{"formula": "MnAlSi", "sg": "I4mm", "xc": "DFT (PBEsol)", "remark": "without LO-TO splitting", "highest zone-center phonon frequency [cm⁻¹]": 500}
{"formula": "Cr4MoSc", "sg": "No. 216", "xc": "DFT-LDA", "volume [Å³ per atom]": 13.0}
{"formula": "In3Co2", "sg": "No. 164", "xc": "DFT (r2SCAN)", "calculated band gap [eV]": 0.00}
{"formula": "CaO2", "sg": "No. 71", "case": "(100) in-plane biaxial strain of -2.25%", "xc": "DFT (PBEsol)", "lowest optical phonon at the zone centre (negative if imaginary) [cm⁻¹]": 217.7, "mean lattice thermal conductivity at 300 K [W/(m K)]": 16.29, "mean lattice thermal conductivity at 300 K with a single isotope of each element [W/(m K)]": 16.46}
{"formula": "HfNiGa", "sg": "I4mm", "xc": "DFT (PBEsol)", "elastic Debye temperature [K]": 300.6}
{"formula": "ZnSe", "sg": "Fm-3m", "case": "+1% biaxial strain in the (001) plane", "xc": "PET-OMat-S (machine-learned potential)", "volume [Å³ per atom]": 19.7, "observed": "unstrained ZnSe (F-43m): volume = 22.76 Å³/atom (diffraction)"}
{"formula": "Ti4Co3Cu", "sg": "Pmmm", "case": "+1.5% shear strain between [100] and [010]", "xc": "vdW-DF2", "density of states within about 0.2 eV of the Fermi level [states/eV per atom]": 0.998, "spin polarisation near the Fermi level [%]": 34.75, "largest spin moment on one atom [μB]": 0.825}
{"formula": "MgZn5S2Se4", "sg": "Cm", "xc": "r²SCAN+D3(BJ)-ATM", "calculated smallest direct gap [eV]": 2.167}
{"formula": "TiAs", "sg": "No. 187", "case": "(0001)-plane biaxial strain: -3%, cell clamped out of plane", "xc": "DFT (r2SCAN)", "density of states within about 0.2 eV of the Fermi level [states/eV per atom]": 0.314, "mean Fermi velocity [10⁵ m/s]": 3.981, "spin polarisation near the Fermi level [%]": 9.73, "largest spin moment on one atom [μB]": 0.644, "energy relative to the unstrained cell [meV/atom]": 24.90, "mean in-plane stress, positive in tension [GPa]": -8.090}
{"formula": "InHgZrHf", "sg": "No. 139", "case": "15 GPa", "xc": "DFT (PBEsol)", "volume [Å³ per atom]": 18.6}
{"formula": "Ru2ZrSi", "sg": "No. 225", "xc": "DFT-LDA", "volume [Å³ per atom]": 14.2}
{"formula": "GaAuScLi", "sg": "No. 216", "xc": "PET-MAD-S 1.6 (machine-learned potential)", "formation energy [eV per atom]": -0.64}
{"formula": "Ni3BaO4", "sg": "No. 65", "xc": "DFT (PBEsol)", "formation energy [eV per atom]": -1.24}
{"formula": "Mg2NiPd", "sg": "Fm-3m", "case": "on the lattice of Mg2NiCu", "xc": "DFT (PBEsol)", "remark": "without LO-TO splitting", "highest zone-center phonon frequency [cm⁻¹]": 318}
{"formula": "Zn3Mg2Se4Te", "sg": "No. 44", "case": "8 GPa", "xc": "DFT (PBEsol)", "volume [Å³ per atom]": 22.3}
{"formula": "AlN", "sg": "No. 136", "case": "12 GPa", "xc": "DFT (r2SCAN)", "lattice constant a [Å]": 5.169, "lattice constant c [Å]": 3.063, "density [g/cm³]": 3.327, "mean distance to the nearest neighbour [Å]": 1.829, "shortest distance from Al to its first shell of neighbours [Å]": 1.829, "longest distance from Al to its first shell of neighbours [Å]": 1.878, "observed": "AlN (P63mc) at ambient pressure: density = 3.23 g/cm³ (typical polycrystalline ceramic)"}